r2SCAN+D4 predicts that wolframite InNbO4 has a ΔE_f of -2.56 eV/atom.
Experimentally, LaTe (Fm-3m) has a volume of 33.22 Å³/atom (diffraction). DFT-PBE predicts that rock-salt LaTe (Fm-3m) has a volume per atom of 34.1 Å3/atom.
Experiment gives CuSe3Br (Pmna) a = 14.363, b = 4.488, c = 7.696 Å (diffraction, on the paper's own axes). RPBE predicts that CuSe3Br (Pmna, orthorhombic) (remark: it relaxed far from the starting structure) has a cell parameter a of 14.658 Å, a length of lattice vector b of 5.680 Å and a length of lattice vector c of 7.577 Å.
HSEsol gives Mo3Sb7 (Im-3m) a volume per atom of 21.3 Å3/atom.
In the lab, GdB6 (Pm-3m) shows a volume of 9.93 Å³/atom (diffraction). r2SCAN+rVV10 gives GdB6 (Pm-3m, cubic) a volume per atom of 9.8 Å3/atom.
RPBE predicts that hexagonal NbB2 has a volume per atom of 9.4 Å3/atom.
hybrid DFT (HSE06) gives CeRhAs (Pnma, orthorhombic) a calculated band gap of 0.00 eV.
OFR2 predicts that stannite Cu2CoSnS4 (remark: in its own antiferromagnetic order) has a magnetic moment of 0.00 Bohr magnetons per atom.
As measured, Cs2AgBiBr6 (Fm-3m) has a C44 of 10.1 GPa (single crystal, 293 K, Brillouin light scattering). optB86b-vdW gives Cs2AgBiBr6 (Fm-3m, cubic) an elastic stiffness c33 of 45.9 GPa, an elastic stiffness c44 of 7.7 GPa and an elastic stiffness c66 of 7.7 GPa.
Measurements on Y2O3 (Ia-3) find a volume of 14.87 Å³/atom (diffraction). LAK predicts that cubic Y2O3 (Ia-3, cubic) has a volume per atom of 15.3 Å3/atom.
Measurements on PtSb2 (Pa-3) find a formation enthalpy of -159.6 kJ/mol (powder, high-temperature direct synthesis calorimetry). r2SCAN+rVV10, corrected for spin-orbit coupling predicts that pyrite-type PtSb2 (Pa-3, cubic) has a ΔE_f of -0.52 eV/atom.
In experiments on Ag8GeS6 (Pna21), the band gap is 1.39 eV (single crystal, photocurrent quantum yield spectra). r2SCANh predicts that Ag8GeS6 (Pna21) (on the r2SCAN structure) has a calculated minimum direct band gap of 1.54 eV.
Experimentally, BiCu3S3 (P212121) has a smallest direct gap of 1.18 eV (film, 80 K, optical absorption onset). r2SCANh predicts that BiCu3S3 (P212121) has a calculated minimum direct band gap of 1.78 eV.
When FeF2 (P42/mnm) is measured, the ordered moment is 3.93 μB (rutile, single crystal, for Fe, high-energy nonresonant magnetic x-ray diffraction). r2SCANh gives rutile-type FeF2 a spin magnetic moment of Fe of 3.43 μ_B.
Measurements on YRh2 (Fd-3m) find a formation enthalpy of -196 kJ/mol (by direct-synthesis calorimetry). DFT (LDA) gives cubic Laves phase YRh2 a ΔE_f of -0.75 eV/atom.
HSE06 with spin-orbit coupling predicts that Ba2In2Se5 (Pbca, orthorhombic) (geometry optimized at the r²SCAN+rVV10 level) has a calculated band gap of 2.27 eV.
DFT-PBEsol predicts that K4Nb6O17 (Pna2_1, orthorhombic) has a ΔE_f of -2.63 eV/atom.
optB86b-vdW predicts that Cs2TeI6 (Fm-3m, cubic) has a volume per atom of 44.1 Å3/atom.
Experimentally, Ba3MgTa2O9 (P-3m1) has a volume of 13.65 Å³/atom (diffraction). r2SCAN+D4 gives 1:2 ordered perovskite Ba3MgTa2O9 a volume per atom of 13.6 Å3/atom.
In experiments on Ba2SiO4 (Pnma), the volume is 15.84 Å³/atom (diffraction). AM05 gives orthorhombic Ba2SiO4 (Pnma) a volume per atom of 15.9 Å3/atom.
When PtSe2 (1T, P-3m1) is measured, the band gap is 0.62 eV (film, bilayer, scanning tunneling spectroscopy). PBE0 gives PtSe2 (P-3m1, trigonal) (remark: it relaxed far from the starting structure) a calculated band gap of 2.17 eV.
As measured, CrOCl (Pmmn) has a band gap of 2.8 eV. hybrid DFT (HSE06) gives CrOCl (Pmmn) a calculated minimum direct band gap of 3.58 eV.
hybrid DFT (HSE06) gives B3 AlP a volume per atom of 20.6 Å3/atom.
vdW-DF2 gives AlB2-type ScB2 (P6/mmm, hexagonal) an elastic stiffness c33 of 350 GPa, an elastic stiffness c44 of 162 GPa and an elastic stiffness c66 of 202 GPa.